Calculated properties

The (010) face of rubidium lithium arsenide Rb2LiAs [Cmcm] (16.4 Å thin film) was studied in r2SCAN meta-GGA, where its calculated VBM–CBM gap equals 0.26 eV.
A neutral Mo vacancy (site 4 of 4) in TiNbMo6 [Amm2] (32-atom cell, from the pure elements) was studied in r2SCAN meta-GGA, where its defect formation energy equals 3.34 eV.
Within DFT-LDA, Fe2NiPt intermetallic [P4/mmm] is found to have a density of states N(E) averaged over approximately E_F ± 0.4 eV of 0.876 states/eV per atom, a degree of spin polarisation around E_F of -20.95 % and a maximum site-projected spin moment of 2.694 μB.
Within EAM (force field), Pt2Ag intermetallic [P21/m] is found to have a mean atomic volume of 15.3 A^3/atom.
CdIn7P4As3Sb [P1] (far pair) was studied in WC (remark: doubtful: it includes the strain energy of another functional's geometry), where its pair association energy (negative favors association) equals 0.315 eV.
Within r2SCAN+rVV10, a nanosheet of cobalt chloride CoCl3 [C2/m] (3-layer) is found to have an E_vac − E_CBM of 5.46 eV.
The (11-20) face of PdNiIn2Bi intermetallic [P3m1] (4.5 Å thin film) was studied in DFT (PBEsol), where its WF equals 4.22 eV.
A nanosheet of AsP5 [Cm] (2-layer) was studied in r2SCAN+rVV10 (remark: doubtful), where its E_vac − E_CBM equals 4.33 eV.
The V_C[0] defect (next to 3 C) in GeSiC3 [Cm] (calculated in a cell of 50 atoms) was studied in GFN1-xTB (tight binding), where its density of states N(E) averaged over approximately E_F ± 0.4 eV equals 0.169 states/eV per atom.
In4Sn4Bi3Sb [P-43m] was studied in HSEsol (remark: doubtful: it includes the strain energy of another functional's geometry), where its enthalpy of mixing ΔH_mix from the F-43m end members InSnBi and InSnSb equals -0.909 meV/atom.
The V_Rh[0] defect in Hf2RhAu3 intermetallic [P4mm] (calculated in a cell of 24 atoms) was studied in optB88-vdW, where its density of states N(E) averaged over approximately E_F ± 0.4 eV equals 0.419 states/eV per atom.
The (001) face of Ir2Rh intermetallic [Immm] (8.1 Å thin film) was studied in r2SCAN+SOC, where its density of states N(E) averaged over approximately E_F ± 0.2 eV equals 1.269 states/eV per atom.
Within r2SCAN meta-GGA, the mercury zinc telluride Hg3Zn4Te7 [Cm] is found to have an enthalpy of formation of -0.40 eV atom⁻¹.
Within r2SCAN+D3(BJ), the V_Au[0] defect in BaAuSn intermetallic [Imm2] (calculated in a cell of 24 atoms) is found to have a density of states N(E) averaged over approximately E_F ± 0.4 eV of 0.281 states/eV per atom.
Within r2SCAN+SOC, the Mg_Cu defect in strontium copper oxide Sr2CuO3 [Immm] (site fraction 1/5) is found to have a density of states N(E) averaged over approximately E_F ± 0.4 eV of 0.125 states/eV per atom.
Y5Zn intermetallic [P4/mmm] was studied in optPBE-vdW (remark: doubtful: it includes the strain energy of another functional's geometry), where its enthalpy of formation equals -0.10 eV atom⁻¹.
Within r2SCAN meta-GGA, Ti5Ru4Cu intermetallic [P4/m] is found to have a lattice constant a of 6.839 angstrom and a lattice parameter c of 3.076 angstrom.
Within optPBE-vdW, the titanium nitride TiN is found to have a bulk modulus K of 273 GPa. As measured, it has a bulk modulus of 282 GPa (powder, radial X-ray diffraction in a diamond-anvil cell at 54.7 degrees).
Within HSE06 hybrid DFT, a thin (110)-oriented layer of Sr3MgIn2 intermetallic (thickness ~9 Å, Sn replacing the outermost In atoms) is found to have a density of states N(E) averaged over approximately E_F ± 0.2 eV of 0.508 states/eV per atom.
A sheet of Mo2SeS3 [Pm] (1 layer) was studied in rev-vdW-DF2 (remark: doubtful), where its ionization potential equals 6.17 eV.
Within HISS, the nickel tin germanide Ni5SnGe [P4/mmm] is found to have a density of states N(E) averaged over approximately E_F ± 0.4 eV of 0.173 states/eV per atom.
HfZrO [P3m1] was studied in SevenNet-0 (machine-learned potential), where its bulk modulus K equals 250 GPa.
The (110) face of CrPt5 intermetallic [P4/mmm] (7.7 Å thin film) was studied in MGGAC, where its calculated VBM–CBM gap equals 0.00 eV.
A thin (110)-oriented layer of Ru2CoCuAl4 intermetallic (thickness ~8 Å, Ag replacing the outermost Al atoms) was studied in r2SCAN meta-GGA, where its magnetization M equals 0.43 Bohr magnetons per atom.